Calculated properties

When CdZnSeTe (Pmm2) is calculated with PBEsol on HSE06 bands + SOC, the electron mobility averaged over all directions at 300 K is 866.0 cm²/(V s), the mean electron mobility in the plane of strain at 300 K is 861.2 cm²/(V s), the μ_e,⊥(300 K) along the strain-plane normal is 875.5 cm²/(V s), the p-type carrier mobility at 300 K (orientational average) is 129.3 cm²/(V s), the average μ_h in the strain plane at 300 K is 153.4 cm²/(V s) and the component of the hole mobility tensor normal to the strained plane at 300 K is 81.11 cm²/(V s).

We ran PBEsol on HSE06 bands + SOC on the scandium aluminum nitride ScAlN2 (R-3m) (+2% equibiaxial strain in (0001)) and found that its electron mobility averaged over all directions at 300 K is 349.3 cm²/(V s), its mean electron mobility in the plane of strain at 300 K is 383.7 cm²/(V s) and its μ_e,⊥(300 K) along the strain-plane normal is 280.6 cm²/(V s).

When BeZnSe2 (P-4m2) is calculated with PBEsol on HSE06 bands + SOC (remark: doubtful), the electron mobility averaged over all directions at 300 K is 345.2 cm²/(V s), the ab-plane electron mobility μ_e at T = 300 K is 400.2 cm²/(V s), the c-axis electron mobility at 300 K is 235.3 cm²/(V s), the longitudinal electron mobility (parallel to stress, 300 K) is 235.3 cm²/(V s), the mean transverse electron mobility (⊥ to the loading axis, 300 K) is 400.2 cm²/(V s) and the p-type carrier mobility at 300 K (orientational average) is 126.4 cm²/(V s).

We ran PBEsol on HSE06 bands + SOC on the magnesium zinc oxide MgZn2O3 (I4/mmm) (+0.75% equibiaxial strain in (001)) and found that its electron mobility averaged over all directions at 300 K is 302.0 cm²/(V s), its mean electron mobility in the plane of strain at 300 K is 300.8 cm²/(V s) and its μ_e,⊥(300 K) along the strain-plane normal is 304.3 cm²/(V s).

We ran PBEsol on HSE06 bands + SOC on YScAlN3 (P3m1) (+1.6% uniaxial strain along [1-100]) and found that its electron mobility averaged over all directions at 300 K is 465.1 cm²/(V s), its longitudinal electron mobility (parallel to stress, 300 K) is 453.4 cm²/(V s), its mean transverse electron mobility (⊥ to the loading axis, 300 K) is 471.0 cm²/(V s), its p-type carrier mobility at 300 K (orientational average) is 310.3 cm²/(V s), its μ_h along the stress axis at 300 K is 221.1 cm²/(V s) and its average hole mobility perpendicular to the stress at 300 K is 354.9 cm²/(V s).

When the cesium zinc phosphide CsZnP (P-6m2) is calculated with PBEsol on HSE06 bands + SOC, the electron mobility averaged over all directions at 300 K is 279.0 cm²/(V s), the ab-plane electron mobility μ_e at T = 300 K is 318.7 cm²/(V s), the c-axis electron mobility at 300 K is 199.4 cm²/(V s), the p-type carrier mobility at 300 K (orientational average) is 41.68 cm²/(V s), the hole mobility in the ab plane at 300 K is 61.34 cm²/(V s) and the 300 K hole mobility along the crystallographic c axis is 2.368 cm²/(V s).

We ran PBEsol on HSE06 bands + SOC on ScIn2AlN4 (Cmmm) (-2% uniaxial strain along [001]) and found that its electron mobility averaged over all directions at 300 K is 727.6 cm²/(V s), its longitudinal electron mobility (parallel to stress, 300 K) is 757.6 cm²/(V s), its mean transverse electron mobility (⊥ to the loading axis, 300 K) is 712.5 cm²/(V s), its p-type carrier mobility at 300 K (orientational average) is 98.08 cm²/(V s), its μ_h along the stress axis at 300 K is 172.4 cm²/(V s) and its average hole mobility perpendicular to the stress at 300 K is 60.93 cm²/(V s).

When the indium telluride InTe (R-3m) (-1.6% equibiaxial strain in (0001)) is calculated with PBEsol on HSE06 bands + SOC, the electron mobility averaged over all directions at 300 K is 252.0 cm²/(V s), the mean electron mobility in the plane of strain at 300 K is 213.4 cm²/(V s), the μ_e,⊥(300 K) along the strain-plane normal is 329.1 cm²/(V s), the p-type carrier mobility at 300 K (orientational average) is 244.1 cm²/(V s), the average μ_h in the strain plane at 300 K is 97.77 cm²/(V s) and the component of the hole mobility tensor normal to the strained plane at 300 K is 536.8 cm²/(V s). Experiment gives unstrained InTe (I4/mcm) a hole mobility of 150 cm²/(V s).

We ran PBEsol on HSE06 bands + SOC on HfNH (F-43m) and found that its electron mobility averaged over all directions at 300 K is 149.9 cm²/(V s) and its p-type carrier mobility at 300 K (orientational average) is 46.32 cm²/(V s).

We ran PBEsol on HSE06 bands + SOC on Ga3BN3P (P3m1) and found that its electron mobility averaged over all directions at 300 K is 1255 cm²/(V s), its ab-plane electron mobility μ_e at T = 300 K is 1196 cm²/(V s), its c-axis electron mobility at 300 K is 1374 cm²/(V s), its p-type carrier mobility at 300 K (orientational average) is 104.4 cm²/(V s), its hole mobility in the ab plane at 300 K is 156.5 cm²/(V s) and its 300 K hole mobility along the crystallographic c axis is 0.088 cm²/(V s).

When ZnGeN2 (R-3m) is calculated with PBEsol on HSE06 bands + SOC (remark: doubtful), the electron mobility averaged over all directions at 300 K is 209.9 cm²/(V s), the ab-plane electron mobility μ_e at T = 300 K is 222.4 cm²/(V s), the c-axis electron mobility at 300 K is 184.9 cm²/(V s), the mean electron mobility in the plane of strain at 300 K is 203.7 cm²/(V s), the μ_e,⊥(300 K) along the strain-plane normal is 222.4 cm²/(V s) and the p-type carrier mobility at 300 K (orientational average) is 65.74 cm²/(V s). Experiment gives ZnGeN2 (alloy, P63mc) an electron mobility of 17 cm²/(V s) (film, 295 K, Hall mobility, Hall effect). Experiment gives ZnGeN2 (phase not stated) an electron mobility of 17 cm²/(V s) (298 K, Hall mobility, highest among MOCVD films on sapphire, unintentional n-type 2e18-2e19 cm-3).

When SrCaSn intermetallic (F-43m) is calculated with PBEsol on HSE06 bands + SOC, the electron mobility averaged over all directions at 300 K is 93.32 cm²/(V s).